DFT results

Task: estimate the PET-MAD-S 1.6 (machine-learned potential) result for ScAl3N4 (space group P3m1).
Answer: volume 11.4 Å³ per atom

Task: estimate the PBE+D3(BJ) result for HfTi4Se10 (space group P-3m1) (biaxially strained by +0.8% in the (0001) plane).
Answer: volume 21.4 Å³ per atom

Q: What does MACE-MPA-0 (machine-learned potential) give for PbRuO4 (space group Cmmm) (at a pressure of 12 GPa)?
A: The volume is 12.0 Å³ per atom.

Task: estimate the PBE result for Pt2GeSi (space group P21/m).
Answer: volume 16.2 Å³ per atom

Task: estimate the r²SCAN result for InB2PAs2 (space group P3m1).
Answer: volume 17.4 Å³ per atom

Q: What does PBEsol give for Ti2TaNbN4 (space group R3m) (biaxially strained by +0.8% in the (0001) plane)?
A: The volume is 10.0 Å³ per atom.

Task: estimate the revPBE+D3(BJ) result for Cd2HgSSe2 (space group I-4m2).
Answer: volume 27.5 Å³ per atom

Task: estimate the PBE result for Al2AsSb (space group R3m) (biaxially strained by +1% in the (11-20) plane).
Answer: volume 27.1 Å³ per atom

Q: What does PBEsol give for Co4GeSi3 (space group R3)?
A: The volume is 10.9 Å³ per atom.

Task: estimate the AM05 result for BaFCl (space group F-43m).
Answer: volume 26.8 Å³ per atom
As measured, BaFCl (P4/nmm) has a volume of 23.25 Å³/atom (diffraction).

Task: estimate the SevenNet-l3i5 (machine-learned potential) result for Zn8S3Se5 (space group R3m).
Answer: volume 22.3 Å³ per atom

Q: What does LDA give for anti-CdI2-type tantalum hemicarbide (biaxially strained by +2.4% in the (0001) plane)?
A: The volume is 13.8 Å³ per atom.
Measurements on unstrained Ta2C (P-3m1) find a volume of 13.77 Å³/atom (293 K, diffraction).

Q: What does PBEsol give for WMoO6 (space group P4/n) (+1% [100] uniaxial strain)?
A: The volume is 13.6 Å³ per atom.

Q: What does r²SCAN give for Ta2Nb3P5 (space group C2/m)?
A: The volume is 16.3 Å³ per atom.

Q: What does EAM (force field) give for TaW (space group R-3m)?
A: The volume is 16.8 Å³ per atom.

Q: What does optB88-vdW give for LaSc (space group P4/mmm)?
A: The volume is 30.5 Å³ per atom.

Task: estimate the MACE-MPA-0 (machine-learned potential) result for barium manganite (BaMnO3) (space group P63mc) (remark: not the ground state).
Answer: volume 14.6 Å³ per atom
Experiment gives BaMnO3 (P63/mmc) a volume of 13.03 Å³/atom (diffraction).

Q: What does r²SCAN give for tetragonal hafnia?
A: The volume is 10.9 Å³ per atom.
Experiment gives HfO2 (P21/c) a volume of 11.53 Å³/atom (diffraction).

Task: estimate the PET-OMat-S+D3(BJ) (machine-learned potential) result for SrCaAsI (space group Pmm2) (biaxially strained by +1% in the (001) plane).
Answer: volume 43.6 Å³ per atom

Task: estimate the GFN1-xTB (tight binding) result for W3MoS4Se4 (space group P3m1) (-3% biaxial strain in the (0001) plane).
Answer: volume 17.1 Å³ per atom

Task: estimate the PBE+U result for CsMnP3O9 (space group P-6c2).
Answer: volume 15.7 Å³ per atom

Task: estimate the PBEsol result for GaAl2PAs2 (space group Cm) (biaxially strained by -1.5% in the (001) plane).
Answer: volume 21.6 Å³ per atom

Q: What does PBE give for CaZn2 (space group P6/mmm) (biaxially strained by +2% in the (0001) plane)?
A: The volume is 22.3 Å³ per atom.

Q: What does PET-OMAD-S (machine-learned potential) give for SrAlGeH (space group P3m1)?
A: The volume is 18.7 Å³ per atom.

Task: estimate the LDA result for LiNaO (space group P4/nmm).
Answer: volume 9.5 Å³ per atom

Task: estimate the PET-OMAD-S (machine-learned potential) result for Sn2Ge3Se3Te2 (space group R3m).
Answer: volume 25.4 Å³ per atom

Task: estimate the TPSS result for gallium phosphide (GaP) (space group P63/mmc).
Answer: volume 17.1 Å³ per atom
Measurements on GaP (F-43m) find a volume of 20.24 Å³/atom (diffraction).

Q: What does MACE-MPA-0 (machine-learned potential) give for alpha-quartz silica?
A: The volume is 13.4 Å³ per atom.
As measured, SiO2 (P3121) has a volume of 12.54 Å³/atom (diffraction).

Q: What does WC give for In2GaN2Sb (space group P3m1)?
A: The volume is 18.9 Å³ per atom.

Q: What does PBEsol give for BaSrZr2O6 (space group P4/mmm)?
A: The volume is 14.4 Å³ per atom.

Q: What does PET-OMat-S (machine-learned potential) give for iron (Fe) (space group Fm-3m)?
A: The volume is 10.3 Å³ per atom.
Measurements on Fe (Im-3m) find a volume of 11.76 Å³/atom (298 K, diffraction).

Task: estimate the MACE-MPA-0 (machine-learned potential) result for Pb2Si6CGe7 (space group P3m1).
Answer: volume 22.5 Å³ per atom